Calculated properties

crystal & space group & system & method & volume [Å³ per atom] & experiment \\
\hline
Zr3Nb3N4 & R32 & - & r2SCAN+SOC & 13.4 & - \\
Ca2AlNbO6 & I4/m & - & Hartree-Fock & 11.2 & - \\
ZrCoAs & F-43m & +1.2% biaxial strain in the (001) plane & PET-OMat-S (machine-learned potential) & 16.8 & - \\
Cu2MnGeSe4 & I-42m & - & PBEsol & 21.6 & - \\
AuNiS2 & R-3m & - & PBEsol & 16.7 & - \\
RhAs & P63/mmc & - & r²SCAN & 16.1 & RhAs (Pnma): volume = 15.09 Å³/atom (diffraction) \\
GeS2 & Pnnm & - & optB88-vdW & 23.2 & GeS2 (I-42d): volume = 22.88 Å³/atom (diffraction) \\
HgZnS2 & Cm & - & Stillinger-Weber (force field) & 22.3 & - \\
CaSn2N2 & R-3m & - & LDA & 17.5 & - \\
AlB2N2P & I-4m2 & pressurized to 10 GPa & LDA & 8.8 & - \\
RbSrCO3F & P-6m2 & - & PET-OMAD-S (machine-learned potential) & 16.4 & volume = 16.65 Å³/atom (293 K, diffraction) \\
Ag2CdSnSTe3 & Cm & - & r²SCAN & 31.3 & - \\
RbCsTe & P4/nmm & - & SevenNet-0 (machine-learned potential) & 53.9 & - \\
CdO & Fm-3m & +1.6% biaxial strain in the (001) plane & PBEsol & 13.3 & unstrained CdO (Fm-3m): volume = 12.94 Å³/atom (diffraction) \\
Li2MgHgBi2 & P-4m2 & - & LDA & 25.2 & - \\
CaRuRhP2 & I-4m2 & - & HSE06 & 15.5 & - \\
Sc4HfTiIr6 & C2/m & - & HSE06 & 16.4 & - \\
Cd3Mg2S4Se & R3m & - & HSE06 & 25.0 & - \\
Mg2YAg & F-43m & - & optB86b-vdW & 21.9 & - \\
HfAlC2 & P4/mmm & - & WC & 11.4 & - \\
LuAgCuZn3 & Amm2 & - & r²SCAN & 16.4 & - \\
Ta3Pd2 & I4/mmm & +2% (001) biaxial strain & SevenNet-0 (machine-learned potential) & 17.3 & - \\
ordered AlP0.8Sb0.2 & I-4 & - & PBEsol & 21.9 & - \\
Zr2RuPd & Fm-3m & - & PBEsol & 17.5 & - \\